antifluorite lithium selenide by r2SCAN => volume 18.1 Å^3/atom [measured: volume 18.05 Å³/atom (diffraction)]
KLaS2 (potassium lanthanum sulfide) (R-3m, #166), +3% biaxial strain in the (0001) plane by PET-OMAD-S (machine-learned potential) => volume 29.3 Å^3/atom [measured: unstrained KLaS2 (R-3m): volume 28.79 Å³/atom (300 K, diffraction)]
rutile-type iridium oxide by LDA => volume 10.3 Å^3/atom [measured: volume 10.68 Å³/atom (diffraction)]
TiZrC2 (P4/mmm, #123) by PBE => volume 11.7 Å^3/atom